r2SCAN+rVV10 run on Cs₂H₆KrNi (Fm3̄m), ISPIN = 1 finished: volume per atom = 17.7 A^3/atom
r²SCAN run on Pb2Pd(SeO3)2Cl2 (P21/c) finished: volume per atom = 18.5 A^3/atom
HSE06+D3 run on BiRbS₆Th₂ (C2/m) finished: volume per atom = 30.7 A^3/atom
GW (G₀W₀@HSE06) run on molybdic oxide (P4/nmm), start: HSE06 finished: computed Eg = 1.01 eV; vs experiment: MoO3 (orthorhombic alpha-MoO3, Pnma): band gap 3.2 eV
PBEsol+DMFT at 600 K, paramagnetic run on CrF₄Sr (I4/mcm), double counting: following, kelvin: 600 finished: maximum persistent local magnetic moment along one axis in the paramagnetic state (DMFT) = 3.9 μB, largest equal-time local moment along one axis in DMFT = 3.95 μB
HSE run on erbium(III) iodide (R3̄) (remark: 4f levels left out) finished: computed Eg = 3.74 eV
r2SCAN+U run on Co₂CuO₃ (R3̄m) finished: formation energy = -1.03 eV per atom
r2SCAN+rVV10 run on ScSi(SH)S3 (Cm) finished: mass per unit volume = 2.29 g/cc, E_coh = 4.44 eV per atom